Simulation summary

Crystal; Space group; Case; Functional; Remark; ω_max(Γ) [cm⁻¹]; experiment
t-ZrO2; -; +2% axial strain along [001] at fixed cross-section; rigid-ion Morse (force field); "doubtful; without LO-TO splitting"; 709; unstrained ZrO2 (tetragonal, P42/nmc): highest zone-centre phonon = 648 cm⁻¹ (powder, Raman spectroscopy)
GeSSe; -; free-standing 2D crystal, in-plane ε_xx = ε_yy = +3%; MACE-MPA-0 (machine-learned potential); without LO-TO splitting; 286; -
MgZn3O4; I-42m; (100) plane strained biaxially by +1.5%; rigid-ion Morse (force field); without LO-TO splitting; 624; -
CaZn5O6; R3; -; rigid-ion Morse (force field); without LO-TO splitting; 707; -
HfGeO4; P-4m2; -; SevenNet-l3i5 (machine-learned potential); without LO-TO splitting; 727; -
AlB2-type TiB2; -; (11-20) plane strained biaxially by -1%; PBEsol; without LO-TO splitting; 927; -
ScInN2; P4/mmm; -0.75% strain applied along the [001] axis; PBEsol; without LO-TO splitting; 521; -
Sc2ZnPb; P4/mmm; -; SevenNet-l3i5 (machine-learned potential); without LO-TO splitting; 162; -
CdO; Fm-3m; at 6 GPa; PET-OMat-S (machine-learned potential); without LO-TO splitting; 267; CdO (rocksalt, Fm-3m) at ambient pressure: highest zone-centre phonon = 262 cm⁻¹ (infrared measurements)
Cd2AsCl; P3m1; +2% strain applied along the [0001] axis; PW91; without LO-TO splitting; 203; -
Cu2InAlO4; P-3m1; +1.2% strain applied along the [1-100] axis; PBE; without LO-TO splitting; 717; -
ilmenite-type LiAsO3; -; -; PBEsol; without LO-TO splitting; 713; -
TiN; -; +5.4% shear deformation between [110] and [001]; PET-OMAD-S (machine-learned potential); without LO-TO splitting; 539; -
BaNCSCl; P2_1/m; -1.5% strain applied along the [010] axis; PBE; without LO-TO splitting; 2077; -
antifluorite Rb2S; -; -; SevenNet-0 (machine-learned potential); without LO-TO splitting; 112; -
TiWAs2; Imm2; (010) plane strained biaxially by -1%; PET-OMat-S (machine-learned potential); without LO-TO splitting; 330; -
HgMn3S2Te2; P3m1; -; PET-OMat-S (machine-learned potential); without LO-TO splitting; 290; -
ZrS2; -; free-standing 2D crystal, in-plane ε_xx = ε_yy = +1.5%; GFN1-xTB (tight binding); without LO-TO splitting; 337; -
PbSrF4; R-3m; at the lattice parameters of BaSrF4; PET-MAD-S 1.6 (machine-learned potential); without LO-TO splitting; 279; -
TaNb3N4; Pmm2; (001) plane strained biaxially by +1.5%; PET-OMat-S (machine-learned potential); without LO-TO splitting; 623; -
Ru4CSi3; R3; -; MACE-MPA-0 (machine-learned potential); without LO-TO splitting; 523; -
theta-Al2O3; -; -; rigid-ion Morse (force field); without LO-TO splitting; 933; Al2O3 (corundum, R-3c): highest zone-centre phonon = 751 cm⁻¹ (ceramic, Raman backscattering)
Cs2ClBr; R-3m; -; PBE; without LO-TO splitting; 107; -
B2 AlPd; -; +0.8% strain applied along the [110] axis; PBEsol; without LO-TO splitting; 243; -
Ti; P6/mmm; +3% equibiaxial strain in (10-10), other strain components zero; MEAM (force field); without LO-TO splitting; 195; -
2H-WSe2; P63/mmc; -3.6% biaxial strain in the (0001) plane; optB88-vdW; without LO-TO splitting; 305; unstrained WSe2 (P63/mmc): highest zone-centre phonon = 310 cm⁻¹ (resonant Raman scattering)
fluorite-type SnO2; -; at the lattice parameters of ZrO2; MACE-MPA-0 (machine-learned potential); without LO-TO splitting; 499; unstrained SnO2 (P42/mnm): highest zone-centre phonon = 781 cm⁻¹ (Raman)
hexagonal BN; -; (0001) plane strained biaxially by +1.5%; rev-vdW-DF2; without LO-TO splitting; 1265; unstrained BN (hexagonal, P63/mmc): highest zone-centre phonon = 1370 cm⁻¹ (Lorentz oscillator parameters from literature infrared data)
PbMgSSe; Pmm2; -; MACE-MPA-0 (machine-learned potential); without LO-TO splitting; 283; -
InGaS3; R32; -; MACE-MPA-0 (machine-learned potential); without LO-TO splitting; 322; -
SrMg2 Laves phase; -; at the lattice parameters of BaMg2; LDA; without LO-TO splitting; 224; -
AsSbSeTe2; -; free-standing 2D crystal; PBE; without LO-TO splitting; 199; -